{"formula": "Bi3InSe6", "sg": "Cm", "xc": "rVV10", "computed max. energy gap near EF [eV]": 0.348, "computed electronic gap between occupied and empty levels [eV]": 0.348, "measured": "Bi1.5In0.5Se3 (alloy, R-3m): band gap 0.6 eV (film, optical)"}
{"formula": "TiAuZn2", "sg": "Fm-3m", "case": "neutral Zn vacancy, 32-atom cell", "xc": "v2-sregTM", "DOS near EF (about ±0.4 eV) [states/eV per atom]": 0.725}
{"formula": "stibnite Sb2S3", "xc": "HSE06+D3(BJ)", "computed max. energy gap near EF [eV]": 1.824, "computed electronic gap between occupied and empty levels [eV]": 1.824, "measured": "band gap 1.78 eV (direct)"}
{"formula": "HfZr4CN4", "sg": "I4mm", "case": "Ti substituting for Zr (site 3 of 4), 1 in 20", "xc": "DFT (r2SCAN)", "DOS near EF (about ±0.4 eV) [states/eV per atom]": 0.283}
{"formula": "Ta2Se (tantalum selenide)", "sg": "P4/nmm", "xc": "r2SCAN+D3(BJ)", "cell parameter a [Å]": 3.362, "unit-cell parameter c [Å]": 9.923, "density ρ [g/cm3]": 13.05, "average nearest-neighbor distance ⟨dNN⟩ [Å]": 2.718, "average interlayer spacing [Å]": 9.922, "measured": "a = 3.375, c = 9.832 Å"}
{"formula": "Zn2GeTe4", "sg": "I-42m", "case": "(101)-oriented surface, film 5.3 angstroms in thickness", "xc": "HSEsol", "ionisation energy [eV]": 5.8}
{"formula": "Co5Si (cobalt silicide)", "sg": "P4/mmm", "case": "(101)-oriented surface, film 7.4 angstroms in thickness", "xc": "hybrid DFT (HSE06)", "magnetic moment [μ_B/atom]": 1.4}
{"formula": "K3NiO2 (potassium nickel oxide)", "sg": "P42/mnm", "xc": "DFT (PBEsol)", "atomic volume [A^3/atom]": 21, "measured": "K3NiO2 (P41212): volume 21.34 Å³/atom (diffraction)"}
{"formula": "BaMgPt2Al intermetallic", "sg": "I-4m2", "xc": "DFT (PBEsol)", "DOS near EF (about ±0.2 eV) [states/eV per atom]": 0.445, "G_VRH [GPa]": 26.73, "polycrystalline Young's modulus (Hill) [GPa]": 72.46, "C11 [GPa]": 111.0, "C12 [GPa]": 58.88, "C13 [GPa]": 73.21}
{"formula": "LaPt3Al2", "sg": "P6/mmm", "case": "neutral La vacancy, 36-atom cell, from the pure elements", "xc": "r2SCAN+SOC", "remark": "doubtful: it includes the strain energy of another functional's geometry", "defect formation enthalpy ΔHf [eV]": 2.9}
{"formula": "Ba3RuN3 (barium ruthenium nitride)", "sg": "P63/m", "case": "neutral interstitial N, 28-atom supercell", "xc": "DFT (r2SCAN)", "DOS near EF (about ±0.4 eV) [states/eV per atom]": 0.631}
{"formula": "Y3ScC2Se2", "sg": "P3m1", "xc": "hybrid DFT (HSE06)", "computed energy band gap [eV]": 0.4}
{"formula": "LTO La2CuO4", "xc": "TM", "DOS near EF (about ±0.4 eV) [states/eV per atom]": 0.157}
{"formula": "Ag2HgBr4 (silver mercury bromide)", "sg": "I-42m", "case": "(101)-oriented surface, film 10.7 angstroms in thickness", "xc": "DFT (r2SCAN)", "E_surf [J/m²]": 0.1}
{"formula": "Ir2Ni5Pt7Ag2", "sg": "I-42m", "xc": "PET-OMat-S (machine-learned potential)", "atomic volume [A^3/atom]": 14}
{"formula": "SrMgSn intermetallic", "sg": "Pnma", "case": "(001)-oriented surface, film 13.1 angstroms in thickness", "xc": "DFT (PBEsol)", "E_surf [J/m²]": 0.8}